PBE+U run on V3Pb2O9 (space group Cc) finished: E_f = -2.2 eV/atom
r2SCAN+rVV10 run on Sr2ZrPbO6 (space group C2/m) (remark: doubtful) finished: direction-averaged hole mass mh (harmonic mean) = 2.260 mₑ
WC run on beta1-Cu3Al (space group Fm-3m) finished: density of states within about 0.2 eV of the Fermi energy = 0.264 states/eV per atom, average band velocity magnitude at EF = 11.90 10⁵ m/s
PBEsol run on Li8ZrO6 (space group R-3) finished: calculated bandgap = 4.9 eV
PBEsol run on Cs4Pb3GeBr12 (space group Im-3m) finished: E_f = -1.4 eV/atom
PBEsol run on AuGa2 (space group I4/mcm) finished: E_f = -0.1 eV/atom
MACE-MPA-0 (machine-learned potential) run on zinc metasilicate (ZnSiO3) (space group R32), under uniaxial strain of +3% in the [11-20] direction finished: total energy per atom referenced to zero strain = 4.166 meV per atom, stress along the uniaxial loading direction (positive for tension) = 4.799 GPa
revTPSS run on monoclinic hafnium oxide (space group P21/c), (100)-plane biaxial strain: -3% finished: calculated smallest direct gap = 4.061 eV; vs measured: unstrained HfO2 (monoclinic, P21/c): smallest direct gap = 5.61 eV (powder, 300 K, diffuse reflectance)
r²SCAN run on PdNiSi2 (space group Pmc21) (remark: doubtful: the k-mesh, or the interpolation on it, may be too coarse) finished: density of states at the Fermi level = 0.300 states/eV per atom
PBE run on L12 Pd3Sn (space group Pm-3m), -0.5% uniaxial strain along [111] finished: volume = 17 Å³ per atom; vs measured: unstrained Pd3Sn (Pm-3m): volume = 15.61 Å³/atom (diffraction)
PBE+D3(BJ) run on GeC3 (space group P-6m2) (remark: doubtful) finished: mean nearest-neighbor separation = 1.707 angstrom, average distance from the Ge site to its 3 nearest neighbors = 1.707 angstrom
MACE-MPA-0 (machine-learned potential) run on Ti3IrSi4 (space group Pm) finished: volume = 14 Å³ per atom